Computed values

formula & symmetry & system & method & remark & result & measured \\
\hline
CoV$_{2}$RuO$_{6}$ & #146 & - & r2SCAN meta-GGA & doubtful & atomic volume 10 Å³ per atom & - \\
willemite-II Si$_{3}$N$_{4}$ & - & +3% biaxial strain in the (001) plane, other dimensions held & HSE06@PBE & - & theoretical band gap 5.3 eV & unstrained Si3N4 (amorphous): band gap = 5.0 eV (298 K) \\
Pb$_{2}$FeTaO$_{6}$ & #225 & +2% uniaxial strain along [111] & DFT (PBEsol) & not the ground state & net magnetization 0.5 μB/atom & - \\
Sr$_{2}$TiMnO$_{6}$ & #225 & - & MACE-MPA-0 (machine-learned potential) & not the ground state & atomic volume 12 Å³ per atom & - \\
CaAlVO5 & P3121 & - & r2SCAN meta-GGA & - & largest local spin magnetic moment μ$_{spin}$ 0.000 μB & - \\
pre-perovskite PbTiO$_{3}$ & - & -2.25% biaxial strain in the (110) plane, other dimensions held & r2SCAN meta-GGA & - & electron band mass 1.18 m0 & - \\
cubic perovskite SrSnO$_{3}$ & - & at 8 GPa & WC & - & atomic volume 13 Å³ per atom & SrSnO3 (Pnma) at ambient pressure: volume = 13.13 Å³/atom (diffraction) \\
ZrTaNbN$_{3}$ & #15 & - & PET-MAD-S 1.6 (machine-learned potential) & - & atomic volume 11 Å³ per atom & - \\
InAl3O6 & Cm & -1% biaxial strain in the (001) plane & HSE06@PBE & - & theoretical band gap 4.8 eV & - \\
ordered Sn$_{0.2}$Si$_{0.3}$Ge$_{0.5}$ & #119 & -0.8% uniaxial strain along [110] & DFT (PBEsol) & - & E$_{strained}$ − E$_{unstrained}$ 0.446 meV per atom; σ$_{uniaxial}$ (tensile > 0) -0.668 GPa & - \\
MnZnOS & #156 & - & HSE03 & - & theoretical band gap 1.5 eV & - \\
Ga2AlBAs4 & P3m1 & -4.5% uniaxial strain along [1-100] & PET-OMAD-S (machine-learned potential) & - & atomic volume 20 Å³ per atom & - \\
Sn$_{2}$PtS$_{5}$Se & #156 & +1% uniaxial strain along [0001] & HSE06@PBE & - & theoretical direct band gap 2.004 eV & - \\
Pb5Ge11 & P3m1 & +2% biaxial strain in the (0001) plane & r2SCAN meta-GGA & - & a-axis lattice constant 4.369 Å; unit-cell parameter c 28.23 Å; crystallographic density D$_{x}$ 6.530 g cm⁻³; average nearest-neighbor distance ⟨d$_{NN}$⟩ 2.608 Å; min. Pb–1NN distance 2.705 Å; longest Pb–X distance (X = first-shell neighbor) 2.756 Å & - \\
HfZr$_{2}$S$_{6}$ & #164 & +2.25% shear strain between [1-100] and [11-20] & r2SCAN+D3(BJ) & - & average nearest-neighbor distance ⟨d$_{NN}$⟩ 2.543 Å; min. S–1NN distance 2.531 Å; longest S–X distance (X = first-shell neighbor) 2.569 Å & - \\
LaCoO$_{3}$ & #74 & -4.5% biaxial strain in the (010) plane, other dimensions held & r2SCAN meta-GGA & - & largest local spin magnetic moment μ$_{spin}$ 0.073 μB & - \\
Zr$_{11}$VO$_{24}$ & #25 & - & DFT (PBE) & - & atomic volume 11 Å³ per atom & - \\
Sc$_{6}$GaN$_{7}$ & #71 & - & DFT (PBE) & - & atomic volume 11 Å³ per atom & - \\
BiFeO$_{3}$ & #161 & spins ferromagnetic & r2SCAN meta-GGA & doubtful: it includes the strain energy of another functional's geometry & E$_{f}$ -1.3 eV atom⁻¹ & - \\
Cr & Im-3m & - & rev-vdW-DF2 & doubtful & near-Fermi-level density of states (DOS, window half-width ≈ 0.2 eV) 0.707 states/eV per atom; Fermi velocity averaged over the Fermi surface 5.315 10⁵ m/s; G$_{VRH}$ 115.5 GPa; modulus of elasticity (Hill average) 303.9 GPa; C$_{11}$ 512.9 GPa; C$_{12}$ 156.2 GPa & shear modulus = 115.2 GPa (polycrystal, 293 K), Young's modulus = 279 GPa (293 K), C11 = 350 GPa (single crystal, 300 K), C12 = 67.8 GPa (single crystal, 300 K) \\
Mo$_{3}$CrN$_{4}$ & #12 & +1.5% uniaxial strain along [0001] & HSE06 hybrid DFT & - & theoretical band gap 0.0 eV & - \\
ZnSiO$_{3}$ & #12 & -1.6% biaxial strain in the (010) plane & rigid-ion Morse (force field) & doubtful: it relaxed to a cell whose proportions differ from the given one's by over 8% & atomic volume 11 Å³ per atom & unstrained ZnSiO3 (C2/c): volume = 11.05 Å³/atom (diffraction) \\
ReSeTe & #160 & - & r2SCAN meta-GGA & doubtful: it includes the strain energy of another functional's geometry & E$_{f}$ 0.1 eV atom⁻¹ & - \\
LaTaO$_{4}$ & #4 & - & DFT (PBEsol) & - & atomic volume 12 Å³ per atom & LaTaO4 (Cmc21): volume = 13.61 Å³/atom (diffraction) \\